formula	symmetry	system	functional	remark	result	measured
AuSbS2	Pm	-	BEEF-vdW	-	theoretical E_gap 0.6 eV	-
Cd2ZnTe3	P3m1, no. 156	+1% (0001) biaxial strain	HSE	-	average volume per atom 34 Å³/atom	-
BaSrAu	P2/m, no. 10	-	r2SCAN+SOC	doubtful	excess enthalpy over a mechanical mixture of P-3m1 Ba2Au and P-3m1 Sr2Au 3.402 meV per atom	-
MgLa2GeO6	R-3	+1% uniaxial strain along [11-20]	HSE12+SOC	doubtful: the cells may differ in a second way, such as a distortion that only some of them made, so their differences needn't come from the stated change	theoretical minimum direct band gap 6.054 eV; strain energy E_s 0.715 meV per atom	-
NaGaIn2Br6	R-3, no. 148	-	HSE	without LO-TO splitting	maximum zone-center phonon frequency (no LO-TO splitting) 178 1/cm	-
Na2Pt	Fm-3m	-	GGA-PBEsol	-	min. optical phonon freq. at Γ (imag. as negative) 147.4 1/cm	-
Cd5S3SeTe	Imm2, no. 44	-	r²SCAN	-	min. optical phonon freq. at Γ (imag. as negative) 30.18 1/cm	-
CaWO4	P2/c, no. 13	-0.8% (100) biaxial strain	PET-MAD-S 1.6 (machine-learned potential)	-	strain energy E_s 1.026 meV per atom; average in-plane normal stress (+ tensile, − compressive) -1.584 GPa	-
Pt2ZnGa2	P-3m1, no. 164	-	SCAN	-	density of states N(E) averaged over approximately E_F ± 0.2 eV 0.271 states/eV per atom	-
TiTaWRu	P4mm, no. 99	-	r²SCAN	-	room-temperature resistivity 10 micro-ohm cm	-
AlB5N6	P3m1, no. 156	under 5 GPa	HSE	-	theoretical minimum direct band gap 6.386 eV	-
SnHfS2Se2	P3m1	on the lattice of SnPtS2Se2	TASK	-	theoretical minimum direct band gap 1.961 eV	-
BaAlF6	Fm-3m, no. 225	-	DFT-LDA	-	density of states N(E) averaged over approximately E_F ± 0.2 eV 1.765 states/eV per atom; Hill-averaged shear modulus G_H 15.18 GPa; VRH Young's modulus 41.55 GPa; elastic constant C11 127.8 GPa; elastic constant C12 14.87 GPa; elastic constant C44 3.54 GPa	-
Rb4AuBr3	Cmmm, no. 65	-	HSE	-	density ρ 3.739 g cm⁻³; mean nearest-neighbour distance 3.494 Å; lattice parameter a 9.938 Å; b 14.04 Å; cell parameter along the c axis 4.955 Å; average Rb-site bond length (6 nearest neighbors) 3.509 Å	-
Pt3Au	P4/mmm, no. 123	-	r²SCAN	-	E_f 0.0 eV/atom	-
Ag2BaSrSb2	P-4m2, no. 115	-	SCAN+rVV10	-	E_f -0.5 eV/atom	-
HfAu4Al3	P4/mmm	-	HSE	-	density of states N(E) averaged over approximately E_F ± 0.2 eV 0.212 states/eV per atom	-
Pb2CdI6	P-31m, no. 162	-0.75% (0001) biaxial strain	r2SCAN+D3(BJ)	-	min. optical phonon freq. at Γ (imag. as negative) 18.50 1/cm	-
V6PdSb	Pm-3, no. 200	-	r2SCAN-L	-	total magnetic moment per atom 0.3 μB/atom	-
Bi2OS2	Ibam	+1.5% shear strain between [100] and [001]	HISS+SOC	-	theoretical E_gap 1.8 eV	Bi2OS2 (P4/nmm): optical gap = 0.99 eV (from a Tauc plot that assumes a direct transition, at an unstated temperature, by diffuse reflectance, on a powder)
Cu3AuF8	C2/m	-	r2SCAN+D3(BJ)	not the ground state	density ρ 6.029 g cm⁻³; mean nearest-neighbour distance 1.910 Å; lattice parameter a 11.06 Å; b 5.310 Å; cell parameter along the c axis 5.825 Å; lattice parameter β (conventional cell) 119.7 degrees	-
beta-BeO	-	+2.4% (100) biaxial strain	HSE	-	theoretical E_gap 8.7 eV	unstrained BeO (P63mc): band gap = 10.6 eV
ordered Ga0.25Al0.75N	P-43m, no. 215	+0.75% (111) biaxial strain	B3LYP	-	theoretical minimum direct band gap 5.203 eV	Ga0.25Al0.75N (alloy, wurtzite, P63mc): band gap = 5.25 eV (film, 300 K, deep-UV photoluminescence)
Gd3ScO	Pm-3m, no. 221	+2.4% (001) biaxial strain, out-of-plane dimension fixed	r²SCAN	not the ground state	density of states N(E) averaged over approximately E_F ± 0.2 eV 0.699 states/eV per atom; spin polarisation near the Fermi level 22.67 %; highest spin moment of any atom 7.293 μ_B; strain energy E_s 10.84 meV per atom; average in-plane normal stress (+ tensile, − compressive) 3.024 GPa	-
AgCuGa2	Pmm2	-	GGA-PBEsol	without LO-TO splitting	maximum zone-center phonon frequency (no LO-TO splitting) 208 1/cm	-
Li4Ge4As3P	R3m, no. 160	-	GGA-PBEsol	-	average volume per atom 19 Å³/atom	-
HgSc4Sb4S	R3m, no. 160	-	WC	-	CBM effective mass 0.38 m_e	-
ZnCd2Ge3As6	C2, no. 5	-	GGA-PBEsol	-	polycrystalline P-wave velocity 4.200 km/s; shear sound speed (polycrystalline) 2.182 km/s; θ_D from elastic constants 251.5 K	-
Y2Ru2Ga	Immm, no. 71	-	r²SCAN	-	average volume per atom 20 Å³/atom	-
HfNbCN	Pmma	-	GGA-PBEsol	-	θ_D from elastic constants 560.9 K	-
Ag5Si	Amm2	-	HSE	-	average volume per atom 17 Å³/atom	-
Al5C3N	P63mc, no. 186	+3% (10-10) biaxial strain, out-of-plane dimension fixed	GGA-PBEsol	-	strain energy E_s 24.60 meV per atom; average in-plane normal stress (+ tensile, − compressive) 10.88 GPa	-